| Crystal | Space group | Case | Method | Remark | Result | observed |
|---|---|---|---|---|---|---|
| Sb2SeTe2 | - | sheet | r²SCAN | doubtful | electron affinity χ 4.59 eV | - |
| NbWSe4 | - | sheet, +0.5% biaxial strain in its plane | vdW-DF | - | E_vac − EF 5.50 eV | - |
| HfZr₂GeO₈ | Pmm2 | - | PBE | - | E_f -2.86 eV per atom | - |
| Hf2ZrMoN4 | P-6m2 | P-6m2 order with 14% unlike pairs | PBEsol | - | mass density 10.94 g/cm³; mean nearest-neighbor separation 2.238 Å; a-axis lattice constant 3.040 Å; lattice constant c 22.76 Å | - |
| InGa₃O₆ | Cm | at 4.5 GPa | PBEsol | - | conduction-band effective mass 0.21 m_0 | - |
| lanthanum copper oxyselenide | P4/nmm | -1.5% biaxial strain in the (110) plane | PBEsol | - | mean atomic volume 17.1 Å3/atom | unstrained LaCuOSe (P4/nmm): volume = 18.19 Å³/atom (diffraction) |
| SiGe | Pmma | - | r²SCAN | - | mean atomic volume 21.3 Å3/atom | - |
| Mg₂Cd₂TeSe₃ | R3m | - | PBEsol | - | θD from the mean sound velocity 193.1 K | - |
| wurtzite gallium phosphide | - | +2.4% uniaxial strain along [11-20], other dimensions held | PBE | - | mean nearest-neighbor separation 2.393 Å; shortest P–neighbor distance in the first coordination shell 2.393 Å; longest P–neighbour distance in the first coordination sphere 2.409 Å | - |
| Ag₂AuAl | P3m1 | at 2.5 GPa | PBEsol | - | average DOS within approximately ±0.2 eV of the Fermi level 0.195 states/eV per atom; average Fermi velocity 10.72 10⁵ m/s | - |
| NiCu₂O₄ | I4₁/a | - | LDA | - | E_f -0.90 eV per atom | - |
| KTlBr₂ | P-3m1 | - | HSE06 | - | calculated smallest valence-to-conduction band gap at the same k-point 3.964 eV | - |
| bismuth monoiodide | Fm-3m | - | LDA | - | average DOS within approximately ±0.2 eV of the Fermi level 0.791 states/eV per atom; average Fermi velocity 10.94 10⁵ m/s; relative energy vs. the C2/m polymorph 498.0 meV atom⁻¹ | - |
| CrCoNi₂B₄ | Pm | -1.5% biaxial strain in the (001) plane | r²SCAN | - | average DOS within approximately ±0.2 eV of the Fermi level 0.522 states/eV per atom | - |
| Hf3ZrO8 | I-42m | -2.4% biaxial strain in the (100) plane | PBE | - | mean biaxial stress (tension positive) -10.87 GPa | - |
| W₃Ta₃PtAg | Pmmm | -0.75% biaxial strain in the (001) plane | PBEsol | - | mean atomic volume 16.2 Å3/atom | - |
| ZrTiSi₄ | C2/m | -0.5% biaxial strain in the (010) plane | r²SCAN | - | longest Si–neighbour distance in the first coordination sphere 2.892 Å; relative change in the (010) interplanar spacing 0.320 % | - |
| HfSSe | P3m1 | +2.25% shear strain between [1-100] and [0001] | SevenNet-l3i5+D3(BJ) (machine-learned potential) | without LO-TO splitting | maximum zone-center phonon frequency (no LO-TO splitting) 318 cm^-1 | - |
| nickel monosilicide | Pmmn | +3.6% uniaxial strain along [010] | r2SCAN+rVV10 | - | average DOS within approximately ±0.2 eV of the Fermi level 0.247 states/eV per atom; average Fermi velocity 5.932 10⁵ m/s; energy relative to the unstrained structure 3.698 meV atom⁻¹; axial stress under uniaxial loading (tensile positive) 2.998 GPa | - |
| W₃GeSi₅ | Cm | - | PET-OMat-S (machine-learned potential) | - | E_f -0.25 eV per atom | - |
| CoAl2 | P-3m1 | - | EAM (force field) | doubtful: it relaxed to a cell whose proportions differ from the given one's by over 8%; without LO-TO splitting | maximum zone-center phonon frequency (no LO-TO splitting) 285 cm^-1 | - |
| Sc₅AlN₆ | C2/m | - | PBEsol | doubtful: the gap is so narrow that the bands may be crossed or inverted | calculated Eg 0.12 eV | - |
| Fe₂CoNi | P2/m | - | EAM (force field) | - | mean atomic volume 11.3 Å3/atom | - |
| tantalum | Fm-3m | - | LDA | - | average DOS within approximately ±0.2 eV of the Fermi level 1.194 states/eV per atom; average Fermi velocity 5.885 10⁵ m/s | - |
| nickel trialuminide | R-3m | +1.5% uniaxial strain along [0001], other dimensions held | WC | - | calculated Eg 0.00 eV | unstrained NiAl3 (Pnma): band gap = 0 eV (metallic, no gap) |
| wurtzite GaAs | P63mc | - | LDA | without LO-TO splitting | maximum zone-center phonon frequency (no LO-TO splitting) 274 cm^-1 | GaAs (P63mc): highest zone-centre phonon = 267 cm⁻¹ (nanostructure, Raman scattering at room temperature) |
| TiGeSi | P2 | at 8 GPa | PBE | - | mean atomic volume 14.3 Å3/atom | - |
| Mg₄GeSiO₈ | I-4 | - | r²SCAN | doubtful: it includes the strain energy of another functional's geometry | E_f -2.75 eV per atom | - |
| Ge₃S₂Te | P-3m1 | - | HSE03 | - | calculated smallest valence-to-conduction band gap at the same k-point 0.402 eV | - |
| HgZnSTe | P3m1 | - | r²SCAN | - | a-axis lattice constant 4.263 Å; lattice constant c 13.88 Å; mass density 6.472 g/cm³; mean nearest-neighbor separation 2.532 Å; shortest Hg–neighbor distance in the first coordination shell 2.557 Å; longest Hg–neighbour distance in the first coordination sphere 2.820 Å | - |
| Si₂GeSn | P3m1 | - | MACE-MPA-0 (machine-learned potential) | - | mean atomic volume 24.7 Å3/atom | - |
| PdNi | P-6m2 | +0.75% biaxial strain in the (10-10) plane | MEAM (force field) | - | mean atomic volume 13.3 Å3/atom | - |